rock-salt CsF in Fm-3m
functional: vdW-DF2
bulk modulus: 24 GPa
observed: bulk modulus = 23.5 GPa (NaCl structure, 298 K, adiabatic)

KI in Fm-3m, on the r2SCAN+rVV10 structure
functional: r2SCAN with spin-orbit coupling, by independent particles and with the shift to HSE06's gap, at long wavelengths
refraction index: 1.72
Δn: 0.000
observed: refractive index = 1.6666 (B1, at 589 nm)

high-temperature Ru₂Ge₃, structure relaxed at the r²SCAN level
functional: LC-ωPBE
calculated direct band gap: 4.71 eV
observed: band gap = 0.34 eV (tetragonal high-temperature phase, high-temperature phase, gap derived from resistivity, resistivity vs temperature)

cubic strontium metagermanate
functional: DFT-PBEsol
elastic stiffness c33: 317 GPa
elastic stiffness c44: 148 GPa
elastic stiffness c66: 148 GPa

W₅B₂₁ in P6₃/m
functional: vdW-DF-cx
isotropic shear modulus: 242 GPa
E_iso: 567 GPa
Poisson's ratio (polycrystalline average): 0.171

szomolnokite (FeSO₄·H₂O)
functional: HSEsol
atomic volume: 10.0 Å3/atom
observed: volume = 10.12 Å³/atom (298 K, diffraction)

alpha-molybdic oxide
functional: r2SCAN+rVV10, harmonic
top Γ-point phonon frequency ν_max with the long-range dipole-dipole (LO-TO) correction: 1061 cm^-1

C15 LuFe₂ in Fd3̄m
functional: DFT-PBEsol
Lu spin moment: 0.21 Bohr magnetons
Fe spin moment: 1.63 Bohr magnetons
observed: ordered moment = 1.67 μB (for Fe, polarized neutron scattering)

cubic strontium dichloride
functional: DFT-r2SCAN
elastic stiffness c66: 9.6 GPa

Ba₃Ho₂P₄S₁₆ in Pbcn
functional: revPBE
ΔEf: -1.13 eV/atom

LiGdF4 in I41/a
functional: optB88-vdW
isotropic shear modulus: 30.7 GPa
E_iso: 81.8 GPa
Poisson's ratio (polycrystalline average): 0.332
elastic stiffness c11: 113 GPa
elastic stiffness c12: 54.9 GPa
elastic stiffness c13: 62.3 GPa

Nd₄InSbS₉ in P4₃2₁2
functional: BLYP
cell length a: 10.530 Å
lattice constant c: 28.630 Å
observed: a = 10.072, c = 27.829 Å (293 K, diffraction)

diaspore (AlO(OH)) in Pnma
functional: rVV10
bulk modulus: 147 GPa
observed: bulk modulus = 145.3 GPa (ultrasonics by Haussühl)

wurtzite beryllium monoxide in P6₃mc
functional: r2SCAN0
bulk modulus: 237 GPa
observed: bulk modulus = 212 GPa (bromellite, wurtzite, assuming K' = 4)

enargite-type copper(I) tetrathiophosphate, structure relaxed at the r²SCAN level
functional: an optimally tuned hybrid with spin-orbit coupling
calculated direct band gap: 2.44 eV

Tl₆SI₄ in P4/mnc, using the r2SCAN-rVV10 relaxed structure
functional: r2SCANh
calculated VBM–CBM gap: 2.22 eV
observed: band gap = 2.04 eV (direct)

calcite-type manganous carbonate
functional: optB86b-vdW
ΔEf: -1.54 eV/atom
observed: formation enthalpy = -895 kJ/mol (MgCO3 type, 298 K)

gamma'-molybdenum monocarbide in P6₃/mmc
functional: optB86b-vdW
atomic volume: 10.4 Å3/atom

SrMn2As2 in P-3m1
functional: B3LYP
remark: in its own antiferromagnetic order
net magnetization: 0.00 Bohr magnetons per atom

B19 TiPd in Pmma
functional: optB86b-vdW
atomic volume: 15.3 Å3/atom
observed: TiPd (Pm-3m): volume = 16.08 Å³/atom (diffraction)

RhAs3 in Im-3
functional: PET-MAD, Reuss's bound at 300 K, on a structure that the potential relaxed and DFT didn't
bulk modulus: 116 GPa
observed: bulk modulus = 130 GPa (skutterudite)

crednerite CuMnO₂
functional: r2SCAN0
remark: in its own antiferromagnetic order
net magnetization: 0.00 Bohr magnetons per atom

holmium(III) nitride (HoN) in Fm3̄m, structure relaxed at the r²SCAN level
functional: TASK
remark: 4f levels left out
calculated VBM–CBM gap: 1.02 eV
observed: HoN (Fm-3m): smallest direct gap = 1.48 eV (film, optical spectroscopy)

orthorhombic yttrium barium cuprate
functional: revPBE
cell length a: 3.853 Å
unit cell dimension b: 3.944 Å
lattice constant c: 11.986 Å
observed: a = 3.813, b = 3.881, c = 11.633 Å (diffraction, on the paper's own axes)